crystal  space group  case  lab value  theory  result
LiIO4  No. 13  -  -  PBEsol, harmonic  lowest non-acoustic phonon frequency at Γ using the PBEsol functional (negative values denote imaginary modes) 115 1/cm; PBEsol maximum zone-center phonon frequency without the nonanalytic term 823 1/cm; PBEsol frequency of the softest cell-doubling mode (negative values denote imaginary modes) 52 1/cm; GGA-PBEsol frequency of the leading phonon instability (negative, 0 if absent) 0 1/cm; ω_max (PBEsol phonons) 848 1/cm; average phonon frequency (PBEsol) 380 1/cm
cubic Na2MoO4  -  -  highest zone-centre phonon 888 cm⁻¹ (cubic spinel, powder, 300 K, Raman spectroscopy)  PBEsol, harmonic  lowest non-acoustic phonon frequency at Γ using the PBEsol functional (negative values denote imaginary modes) 113 1/cm; PBEsol maximum zone-center phonon frequency without the nonanalytic term 896 1/cm; PBEsol frequency of the softest cell-doubling mode (negative values denote imaginary modes) 72 1/cm; GGA-PBEsol frequency of the leading phonon instability (negative, 0 if absent) 0 1/cm; ω_max (PBEsol phonons) 904 1/cm; average phonon frequency (PBEsol) 337 1/cm
Cu2GeSe3  No. 119  -  -  PBEsol, harmonic  lowest non-acoustic phonon frequency at Γ using the PBEsol functional (negative values denote imaginary modes) 39 1/cm; PBEsol maximum zone-center phonon frequency without the nonanalytic term 233 1/cm; PBEsol frequency of the softest cell-doubling mode (negative values denote imaginary modes) 30 1/cm; ω_max (PBEsol phonons) 233 1/cm
Li3InCl6  No. 69  -  -  PBEsol, harmonic  lowest non-acoustic phonon frequency at Γ using the PBEsol functional (negative values denote imaginary modes) 47 1/cm; PBEsol maximum zone-center phonon frequency without the nonanalytic term 358 1/cm; PBEsol frequency of the softest cell-doubling mode (negative values denote imaginary modes) 20 1/cm; GGA-PBEsol frequency of the leading phonon instability (negative, 0 if absent) 0 1/cm; ω_max (PBEsol phonons) 379 1/cm; average phonon frequency (PBEsol) 180 1/cm
KIn(CN2)2  C2/m  -  -  PBEsol, harmonic  lowest non-acoustic phonon frequency at Γ using the PBEsol functional (negative values denote imaginary modes) 95 1/cm; PBEsol maximum zone-center phonon frequency without the nonanalytic term 2066 1/cm; PBEsol frequency of the softest cell-doubling mode (negative values denote imaginary modes) 28 1/cm; GGA-PBEsol frequency of the leading phonon instability (negative, 0 if absent) 0 1/cm; ω_max (PBEsol phonons) 2196 1/cm; average phonon frequency (PBEsol) 524 1/cm
KTl  No. 189  -  -  PBEsol, harmonic  lowest non-acoustic phonon frequency at Γ using the PBEsol functional (negative values denote imaginary modes) 18 1/cm; PBEsol maximum zone-center phonon frequency without the nonanalytic term 112 1/cm; PBEsol frequency of the softest cell-doubling mode (negative values denote imaginary modes) 11 1/cm; GGA-PBEsol frequency of the leading phonon instability (negative, 0 if absent) 0 1/cm; ω_max (PBEsol phonons) 113 1/cm; average phonon frequency (PBEsol) 62 1/cm
KAg2F2  R-3m  element: Ag  -  PBEsol, harmonic  lowest non-acoustic phonon frequency at Γ using the PBEsol functional (negative values denote imaginary modes) 56 1/cm; PBEsol maximum zone-center phonon frequency without the nonanalytic term 338 1/cm; PBEsol frequency of the softest cell-doubling mode (negative values denote imaginary modes) 27 1/cm; GGA-PBEsol frequency of the leading phonon instability (negative, 0 if absent) 0 1/cm; ω_max (PBEsol phonons) 338 1/cm; average phonon frequency (PBEsol) 146 1/cm
MgNiF6  No. 148  -  -  PBEsol, harmonic  lowest non-acoustic phonon frequency at Γ using the PBEsol functional (negative values denote imaginary modes) 138 1/cm; PBEsol maximum zone-center phonon frequency without the nonanalytic term 626 1/cm; PBEsol frequency of the softest cell-doubling mode (negative values denote imaginary modes) 82 1/cm; GGA-PBEsol frequency of the leading phonon instability (negative, 0 if absent) 0 1/cm; ω_max (PBEsol phonons) 686 1/cm; average phonon frequency (PBEsol) 331 1/cm